When RbK2Nb3O9 (P3m1) is calculated with r2SCAN meta-GGA, the computed band-gap energy is 2.84 eV.
When the (11-20) surface of CaAg2S2 (P-3m1) (4.1 Å film) is calculated with HSE06+BSE, the lowest direct exciton binding energy is 0.967 eV and the lowest dipole-allowed exciton energy is 1.205 eV.
When a neutral vacant H site in tetragonal PdKCsH<sub>4</sub> (I-4m2, No. 119) (56-atom cell) is calculated with HSE06 hybrid DFT, the computed widest DOS gap near the Fermi level E<sub>F</sub> is 1.705 eV, the computed gap between the highest occupied and lowest unoccupied levels is 1.657 eV, the total magnetization of the cell is 1 μB and the highest spin magnetic moment among all atomic sites is 0.215 μB.
When a Ba-for-Rb substitution (site 1 of 2) in rhombohedral RbCl (R3m, No. 160) (1 in 14) is calculated with r2SCAN meta-GGA (remark: doubtful), the substitution energy is 0.86 eV.
When an Er-for-Gd substitution in perovskite ScGdO<sub>3</sub> (1 in 8) is calculated with DFT (PBEsol), the computed widest DOS gap near the Fermi level E<sub>F</sub> is 1.907 eV and the computed gap between the highest occupied and lowest unoccupied levels is 0.841 eV.
We ran HSEsol on a film with its surfaces parallel to the (110) planes of Al<sub>5</sub>Cu<sub>4</sub>Rh (about 9 Å thick ({310} on the underlying cubic axes), with Ni for the outermost Cu) and found that its computed band-gap energy is 0.00 eV.
We ran rMS-RPBEl on orthorhombic VTa<sub>5</sub>N<sub>10</sub> (Amm2, No. 38) and found that its orientationally averaged effective hole mass (harmonic average) is 0.496 m₀.
We ran PBEsol+U+SOC on Cr substituting for Sc in 2H-ScCuO2 (P63/mmc) (25% Cr) and found that its total magnetization of the cell is 2.998 μB, its highest spin magnetic moment among all atomic sites is 3.084 μB and its maximum absolute local orbital moment is 0.041 μB.
We ran HISS on an In-for-Mg substitution in tetragonal Pd<sub>6</sub>TaMg (P4/mmm, No. 123) (1 in 4) and found that its density of states within about 0.4 eV of the Fermi energy is 0.152 states/eV per atom.
When a 2D sheet of monoclinic Ga<sub>5</sub>InTe<sub>3</sub>Se<sub>3</sub> (Cm, No. 8) (1 layer) is calculated with vdW-DF-cx, the computed band-gap energy is 1.56 eV.
When the (001) surface of BaCa2Sn (Cmcm) (18.0 Å film) is calculated with rev-vdW-DF2 (remark: doubtful: it includes the strain energy of another functional's geometry), the specific surface energy is 0.65 J/m2.
When the (100) surface of Ni2CuAl (I4/mmm) (7.4 Å film) is calculated with HSE06 hybrid DFT, the E<sub>vac</sub> − E<sub>F</sub> is 4.56 eV.
We ran r2SCAN-L on tetragonal CuBaSi (P4/nmm, No. 129) and found that its density of states within about 0.2 eV of the Fermi energy is 0.518 states/eV per atom.
When a neutral interstitial O atom in tetragonal Ag<sub>2</sub>CaSi<sub>2</sub> (I4/mmm, No. 139) (25-atom cell, from the pure elements) is calculated with HSE06 hybrid DFT (remark: doubtful: it includes the strain energy of another functional's geometry), the formation energy E<sub>f</sub> is -2.00 eV.
When an orthorhombic InBiSe<sub>3</sub>(010) slab (Pnma, No. 62) (4.1 Å film) is calculated with BLYP (remark: doubtful: it includes the strain energy of another functional's geometry), the specific surface energy is 0.06 J/m2.
When an As-for-Se substitution (site 3 of 3) in triclinic W<sub>2</sub>Nb<sub>2</sub>S<sub>5</sub>Se<sub>3</sub> (P1, No. 1) (1 in 6) is calculated with r2SCAN+rVV10, the substitution energy is 1.64 eV.
When rock-salt LuS (Fm-3m, No. 225) is calculated with DFT (PBEsol), the V/N is 18.7 A^3/atom. Experiment gives it a volume of 19.12 Å³/atom (diffraction).
We ran PET-OMAD-S (machine-learned potential) on a neutral vacant C site (site 4 of 6) in trigonal Mo<sub>2</sub>WCr<sub>3</sub>C<sub>6</sub> (P3m1, No. 156) (48-atom cell, from the pure elements) and found that its formation energy E<sub>f</sub> is 1.49 eV.
When a tetragonal CuNiNb<sub>6</sub>(100) slab (I4/mmm, No. 139) (11.6 Å film) is calculated with HISS, the computed band-gap energy is 0.00 eV.
We ran BLYP on orthorhombic Hf<sub>2</sub>Mg<sub>2</sub>SbAs (Cmcm, No. 63) (remark: doubtful: it includes the strain energy of another functional's geometry) and found that its mixing energy relative to MgHfSb and MgHfAs in the I4/mmm structure is 18.52 meV atom⁻¹.
When a tetragonal AlInSc<sub>2</sub>N<sub>4</sub>(110) slab (P4/mmm, No. 123) (4.4 Å film) is calculated with r2SCAN meta-GGA, the VBM depth below vacuum is 3.94 eV.
When Cs2SCl4Br2 (I4/mmm) is calculated with TASK, the electron effective mass is 1.07 m₀.
When B substituting for C (site 4 of 4) in Ta7NbC8 (P2/m) (1 in 16) is calculated with PET-OMAD-S (machine-learned potential), the substitution energy is 0.12 eV.
We ran M11 on a Te-for-Se substitution (site 3 of 3) in trigonal Zn<sub>5</sub>Mg<sub>3</sub>S<sub>5</sub>Se<sub>3</sub> (P3m1, No. 156) (1 in 12) and found that its computed widest DOS gap near the Fermi level E<sub>F</sub> is 7.171 eV and its computed gap between the highest occupied and lowest unoccupied levels is 7.171 eV.
When a 2D sheet of hexagonal PbO (P6<sub>3</sub>mc, No. 186) (1 layer) is calculated with TASK, the electron affinity χ is 0.76 eV.
We ran HSE06 hybrid DFT on orthorhombic Ga<sub>4</sub>Cu<sub>2</sub>EuBa (Amm2, No. 38) and found that its formation enthalpy is -0.38 eV/atom.
We ran PET-MAD-S 1.6+D3(BJ) (machine-learned potential) on monoclinic Mo<sub>3</sub>W<sub>2</sub>S<sub>2</sub>Se<sub>8</sub> (Cm, No. 8) and found that its shear modulus (VRH average) is 29.59 GPa, its Young's modulus (Voigt–Reuss–Hill average) is 72.00 GPa and its VRH Poisson's ratio is 0.216.
We ran DFT (PBEsol) on a neutral Zn vacancy in Zn2In3AlO8 (R-3m) (28-atom cell) and found that its total magnetization of the cell is 2 μB and its highest spin magnetic moment among all atomic sites is 0.458 μB.
We ran DFT (PBEsol) on rhombohedral Ca<sub>4</sub>As<sub>2</sub>BrI (R-3m, No. 166) (remark: doubtful: it relaxed to a cell whose proportions differ from the given one's by over 8%) and found that its V/N is 28.6 A^3/atom.
We ran rVV10 on a 2D sheet of monoclinic Ti<sub>2</sub>Hf<sub>3</sub>S<sub>2</sub>Se<sub>8</sub> (C2/m, No. 12) (1 layer) and found that its formation enthalpy is -1.17 eV/atom.
When a 2D sheet of hexagonal PtS<sub>2</sub> (P6<sub>3</sub>mc, No. 186) (2 layers) is calculated with sX-LDA, the spectral absorptance of the suspended film at a wavelength of 589 nm is 9.207 % and the spectral absorptance of the suspended film at a wavelength of 193 nm is 7.190 %.
When an Au-for-Ag substitution in monoclinic InZn<sub>2</sub>AgSr (C2, No. 5) (1 in 5) is calculated with PET-MAD-S 1.6 (machine-learned potential), the substitution energy is -0.88 eV.